First-principles data

Compound	Space group	System	Functional	Remark	Result	experiment
Fe3Ni2	C2/m, no. 12	-1.5% uniaxial strain along [001]	GGA-PBE	-	net moment 1.80 μB per atom	unstrained Fe0.6Ni0.4 (alloy, Fm-3m): saturation moment per atom 1.78 μB (magnetisation)
SnMgSiGeN4	Cm, no. 8	+1% biaxial strain in the (001) plane	LDA	doubtful	hole mass (harmonic mean over directions) 0.636 m_e	-
HgNiO2	R-3m, no. 166	-	LDA	-	density of states within about 0.2 eV of the Fermi level 0.465 states/eV per atom; mean Fermi velocity 3.133 10⁵ m/s	-
CoAuCu2Sn4	P3m1, no. 156	-	GGA-PBE	-	volume 19.6 Å³ per atom	-
WSi2	Fm-3m, no. 225	-	MACE-MPA-0 (machine-learned potential)	-	energy relative to the P6222 structure 803.1 meV/atom	-
Co3Ag3Sn2	R3m, no. 160	spins alternating (10-10) planes	WC	-	net moment 0.00 μB per atom	-
K6Mn7O14	R-3, no. 148	-	r²SCAN	-	largest spin moment on one atom 3.810 μB	-
In5AlN6	P31m, no. 157	-	PET-MAD-S 1.6 (machine-learned potential)	-	volume 14.6 Å³ per atom	-
Cs2Ni6O7	Pnnm	-	PBE+U	-	largest spin moment on one atom 1.770 μB	-
Sr2NiWO6	P4/mbm, no. 127	-	LDA	doubtful: the average over energy may be far from the value at the Fermi level itself, and can even change the other way	density of states within about 0.4 eV of the Fermi level 0.319 states/eV per atom	-
TaAs	I41md, no. 109	+1% biaxial strain in the (001) plane	MACE-MPA-0 (machine-learned potential)	without LO-TO splitting	top optical phonon 249 cm⁻¹	unstrained TaAs (non-centrosymmetric body-centred tetragonal, I41md): highest zone-centre phonon 260.9 cm⁻¹ (single crystal, 300 K, polarized Raman scattering)
HfSnS3O	Cm	+3.6% uniaxial strain along [010]	HSE06@PBE	-	calculated band gap 1.46 eV	-
tetragonal GeO2	-	-1.2% uniaxial strain along [001]	PET-OMAD-S (machine-learned potential)	-	energy relative to the unstrained cell 1.790 meV/atom; uniaxial stress, positive in tension -5.084 GPa	-
ordered GaP0.5Sb0.5	P-4m2, no. 115	-	r²SCAN+D4	-	volume 24.0 Å³ per atom	-
ordered Sn0.125Si0.875C	R3m, no. 160	-1.5% uniaxial strain along [0001]	GGA-PBE	doubtful: the gap is so narrow that the bands may be inverted	hole mass (harmonic mean over directions) 0.634 m_e	-
YRu3Si2	P6/mmm, no. 191	-	vdW-DF-cx	-	volume 16.0 Å³ per atom	-
Sr2MoVO6	P4/mmm	-	LDA	-	energy of formation -3.02 eV per atom	-
ordered Sc0.75Ga0.25N	Cmmm, no. 65	-	PET-OMat-S (machine-learned potential)	-	volume 11.2 Å³ per atom	-
ordered MoS1.5Se0.5	-	atomically thin sheet	LDA	doubtful	ionization potential 5.81 eV	-
TiGeO4	P-4m2, no. 115	on the lattice of HfGeO4	GW (G0W0 from PBE)	-	calculated smallest direct gap 2.146 eV	-
Zr3NbO8	Pmm2	-	GGA-PBEsol	-	density 6.274 g/cm³; mean distance to the nearest neighbour 2.058 Å; lattice constant a 3.576 Å; lattice constant b 7.143 Å; lattice constant c 5.125 Å; mean distance from the Nb site to its 4 nearest neighbours 2.032 Å	-
zinc blende HgSe	-	on the lattice of CdSe	MACE-MPA-0 (machine-learned potential)	-	bulk modulus 44 GPa	HgSe (zinc blende, F-43m): bulk modulus 51.6 GPa (high-pressure elastic constant measurement)
Ba2ZrTiO6	Amm2, no. 38	+1.12% shear strain between [010] and [100]	LDA	doubtful	hole mass (harmonic mean over directions) 1.186 m_e	-
InSb	Immm	-	LDA	-	energy of formation -0.02 eV per atom	InSb (F-43m): formation enthalpy -30.5 kJ/mol
ordered W0.75Mo0.25S2	P-6m2, no. 187	at 3 GPa	PBE+D3(BJ)	-	change in volume -4.511 %	-
VMoS2Te2	P-6m2	-	LDA	-	net moment 0.00 μB per atom	-
Sn3S2Se4	-	sheet, +1.6% biaxial strain in its plane	PBEsol+SOC	doubtful	electron affinity 5.21 eV	-
FePtNi6	P4/mmm, no. 123	+2.25% shear strain between [100] and [001]	GGA-PBE	-	net moment 0.88 μB per atom	-
Lu2CdS4 thiospinel	-	+0.8% biaxial strain in the (001) plane	MACE-MPA-0 (machine-learned potential)	-	volume 24.8 Å³ per atom	unstrained Lu2CdS4 (Fd-3m): volume 23.41 Å³/atom (diffraction)
rock salt KCl	Fm-3m, no. 225	-	GGA-PBE	-	volume 32.1 Å³ per atom	volume 30.94 Å³/atom (diffraction)
ordered Ga0.5Al0.5P	P3m1, no. 156	-	GGA-PBEsol	-	static permittivity 11.6	-
rutile-type RuO2	-	-	GGA-PBEsol	-	calculated band gap 0.00 eV	band gap 0 eV (a metal, no gap)